Crystal & Space group & System & Functional & Result & experiment \\
\hline
trigonal Ga₄N₂PAs & P3m1 & - & PBE & average DOS within approximately ±0.2 eV of the Fermi level 0.075 states/eV per atom & - \\
orthorhombic AuCuSn₈ & C222 & biaxially strained by -3.6% in the (100) plane & PBEsol & average DOS within approximately ±0.2 eV of the Fermi level 0.413 states/eV per atom & - \\
hexagonal InSe & P6₃/mmc & same cell size and shape as InTe & MS2 & average DOS within approximately ±0.2 eV of the Fermi level 0.448 states/eV per atom & - \\
orthorhombic VWC & Pmn2₁ & +1.6% [100] uniaxial strain & RPBE & average DOS within approximately ±0.2 eV of the Fermi level 0.535 states/eV per atom & - \\
cubic CoTi & Pm3̄m & - & PBEsol & average DOS within approximately ±0.2 eV of the Fermi level 1.115 states/eV per atom; avg. Fermi velocity vF 3.264 10⁵ m/s; spin polarization near the Fermi level 10.46 %; largest on-site spin moment 0.673 μB & - \\
tetragonal W₂TiGeSi₅ & I4mm & - & PBE & average DOS within approximately ±0.2 eV of the Fermi level 0.234 states/eV per atom & - \\
rock-salt HgTe & Fm3̄m & initial structure: rock salt & PBE & average DOS within approximately ±0.2 eV of the Fermi level 0.620 states/eV per atom; avg. Fermi velocity vF 7.466 10⁵ m/s; relative total energy (P3221 phase taken as zero) 91.40 meV per atom; polycrystalline shear modulus in the Voigt-Reuss-Hill approximation 17.42 GPa; Hill Young's modulus EH 46.46 GPa; Voigt-Reuss-Hill Poisson ratio ν_VRH 0.334 & HgTe (F-43m): shear modulus = 14.7 GPa, Young's modulus = 39.4 GPa (290 K, Hill average from single-crystal stiffnesses), Poisson's ratio = 0.35 (290 K, Hill average from single-crystal stiffnesses) \\
trigonal MoReS₂Se₂ & P3m1 & - & PBE+D3(BJ) & average DOS within approximately ±0.2 eV of the Fermi level 0.484 states/eV per atom & - \\